Sr2AuAs (Fm-3m), on the lattice of Ba2AuAs / HSE06 / calculated band gap: 0.84 eV
monoclinic Ca₂LuWO₆ (C2/m), with the lattice vectors of Sr₂LuWO₆ / HISS / calculated band gap: 0.00 eV
monoclinic CsHF (C2/m), [100] axis strained uniaxially by -0.75% / CAM-B3LYP / calculated band gap: 10.28 eV
BaIn2O4 (Fd-3m) / LDA / calculated band gap: 1.53 eV [measured: BaIn2O4 (monoclinic, P21/c): band gap 2.8 eV (powder, diffuse reflectance)]
zircon-type lutetium(III) phosphate / sX-LDA / calculated band gap: 7.75 eV [measured: optical gap 8.6 eV (host exciton creation energy)]
triclinic Te₂O₃F₂ (P1̄), (001) biaxial strain, ε∥ = +2%, ε⊥ = 0 / HSE06+D3(BJ) / calculated band gap: 4.80 eV
triclinic ZnInGaSe₃Te (P1) / HSE12 / calculated band gap: 2.22 eV
monoclinic tungstia (P2₁/c), [010] axis strained uniaxially by +1% / HSE06 (remark: doubtful: the cells may differ in a second way, such as a distortion that only some of them made, so their differences needn't come from the stated change) / calculated band gap: 2.59 eV [measured: unstrained WO3 (P21/c): band gap 2.72 eV]
hexagonal Cu₅Al (P6̄2m) / HSE06 / calculated band gap: 0.00 eV
trigonal TiHf₃Mo₂C₃ (P3m1), with the lattice vectors of TiNb₃Mo₂C₃ / HSE06 / calculated band gap: 0.00 eV
trigonal InAl₃SbAs₃ (P3m1), with the lattice vectors of GaAl₃SbAs₃ / GW (G0W0@HSE06) / calculated band gap: 1.61 eV
CuAuS4Cl2 (C2) / PBEsol+DMFT / calculated band gap: 0.99 eV
cubic In₇AlAs₈ (F4̄3m) / GW (G0W0@r2SCAN) / calculated band gap: 0.59 eV
tetragonal Y₂OsAgC (P4/mmm) / HSE06 / calculated band gap: 0.00 eV
cubic Sc₄PSe₃ (Pm3̄m) / WC / calculated band gap: 0.00 eV
trigonal In₂AlN₂Sb (P3m1) / optB88-vdW / calculated band gap: 0.00 eV
h-BN (P63/mmc), +1.5% uniaxial strain along [1-100] / HSE06 / calculated band gap: 5.43 eV [measured: unstrained BN (hexagonal, P63/mmc): band gap 5.9 eV (direct)]
rhombohedral SnGe₃ (R3m), +1.5% equibiaxial strain in (0001) / HSE06 / calculated band gap: 0.00 eV
Cd4Zn2SeS3Te2 (C2), -4.5% biaxial strain in the (001) plane / HSE06 / calculated band gap: 1.55 eV
tetragonal Mg₄CuSi (I422) / HSE06 / calculated band gap: 0.00 eV
Hg3ZnSeTe3 (R3m) / HSE06 / calculated band gap: 0.00 eV
CaHfBi2 (C2/m) / PBEsol / calculated band gap: 0.00 eV
rhombohedral CsNa₂Bi (R3̄m) / HSE06 / calculated band gap: 0.33 eV
orthorhombic osmium diboride, (001) biaxial strain, ε∥ = +2%, ε⊥ = 0 / WC / calculated band gap: 0.00 eV [measured: unstrained OsB2 (orthorhombic, Pmmn): band gap 0 eV (metallic, no gap)]